β-AgI (P63mc): theory against experiment

C33
- calculated, PBE0: 38.2 GPa
- calculated, rev-vdW-DF2: 42.7 GPa
- calculated, vdW-DF-cx: 43.1 GPa
- calculated, vdW-DF3-opt2: 42.4 GPa
- calculated, HSE06 hybrid DFT: 37.9 GPa
- calculated, HSEsol: 44.8 GPa
- calculated, r2SCAN meta-GGA: 39.6 GPa
- calculated, optB86b-vdW: 41.7 GPa
- calculated, DFT (PBE): 39.1 GPa
- calculated, rVV10: 41 GPa
- calculated, HSE06+D3: 45.3 GPa
- calculated, AM05: 44.8 GPa
- calculated, DFT (PBEsol): 48.1 GPa
- calculated, DFT-LDA: 55.85 GPa
- measured: 35.4 GPa (β, single crystal, 298 K, constant electric field)

Young's modulus
- calculated, vdW-DF-cx: 13 GPa
- calculated, AM05: 20.2 GPa
- calculated, B3LYP: 17.3 GPa
- calculated, optB86b-vdW: 12.8 GPa
- calculated, vdW-DF3-opt2: 13.7 GPa
- calculated, DFT (PBEsol): 18.03 GPa
- calculated, r2SCAN meta-GGA: 14 GPa
- calculated, LAK: 15 GPa
- calculated, HSE06 hybrid DFT: 15.9 GPa
- calculated, DFT-LDA: 15.44 GPa
- calculated, DFT (PBE): 17 GPa
- calculated, r2SCAN+rVV10: 11.5 GPa
- calculated, revTPSS: 13.7 GPa
- calculated, PBE0: 15.9 GPa
- measured: 12 GPa (β)

C13
- calculated, DFT (PBE): 19.9 GPa
- calculated, GFN1-xTB (tight binding): 33.13 GPa
- calculated, vdW-DF-cx: 26.6 GPa
- calculated, rev-vdW-DF2: 24.8 GPa
- calculated, DFT-LDA: 34.1 GPa
- calculated, vdW-DF3-opt2: 25.9 GPa
- calculated, DFT (PBEsol): 28.02 GPa
- calculated, PBE0: 20.5 GPa
- calculated, MS2: 23.6 GPa
- calculated, r2SCAN+rVV10 and r2SCAN: 28.3 GPa
- calculated, r2SCAN+D4: 26.2 GPa
- calculated, r2SCAN meta-GGA: 24.1 GPa
- calculated, HSEsol: 25.6 GPa
- calculated, HSE06 hybrid DFT: 20.1 GPa
- measured: 19.6 GPa (β, single crystal, 298 K, constant electric field)

Bulk modulus
- calculated, rev-vdW-DF2: 29.8 GPa
- calculated, r2SCAN meta-GGA: 29 GPa
- calculated, DFT (PBEsol): 34.14 GPa
- calculated, HSEsol: 31.4 GPa
- calculated, PBE+D3: 31.3 GPa
- calculated, DFT-LDA: 40.98 GPa
- calculated, AM05: 29.7 GPa
- calculated, optB86b-vdW: 30.4 GPa
- calculated, DFT (PBE): 25.9 GPa
- calculated, HSE06 hybrid DFT: 25.6 GPa
- calculated, vdW-DF2: 21.7 GPa
- calculated, PBE0: 25.9 GPa
- calculated, vdW-DF3-opt2: 30.7 GPa
- calculated, r2SCANh: 28.2 GPa
- measured: 24 GPa (295 K)
- measured: 23.84 GPa (wurtzite, 298 K, adiabatic, Hill average of measured single-crystal constants, ultrasonic pulse)

Poisson's ratio
- calculated, DFT (PBEsol): 0.412
- calculated, r2SCAN meta-GGA: 0.419
- calculated, DFT (PBE): 0.391
- calculated, r2SCANh: 0.415
- calculated, HSE06+D3: 0.442
- calculated, revTPSS: 0.416
- calculated, HSE06 hybrid DFT: 0.396
- calculated, LAK: 0.405
- calculated, PBE0: 0.398
- calculated, RPBE: 0.361
- calculated, MS2: 0.412
- calculated, r2SCAN+D4: 0.43
- calculated, DFT-LDA: 0.418
- calculated, optB86b-vdW: 0.43
- measured: 0.413 (wurtzite, 298 K, Hill average of measured single-crystal constants, ultrasonic pulse)
- measured: 0.4 (β)

C12
- calculated, HSE06 hybrid DFT: 22.6 GPa
- calculated, HSE06+D3: 30.7 GPa
- calculated, r2SCAN+D3: 29.2 GPa
- calculated, DFT-LDA: 37.1 GPa
- calculated, DFT (PBE): 22.9 GPa
- calculated, BEEF-vdW: 18.9 GPa
- calculated, HSEsol: 27.8 GPa
- calculated, PBE0: 23 GPa
- calculated, DFT (PBEsol): 30.89 GPa
- calculated, SCAN: 26.6 GPa
- calculated, r2SCAN meta-GGA: 26.1 GPa
- calculated, vdW-DF-cx: 29.5 GPa
- calculated, r2SCANh: 25.6 GPa
- calculated, rev-vdW-DF2: 28 GPa
- measured: 21.3 GPa (295 K)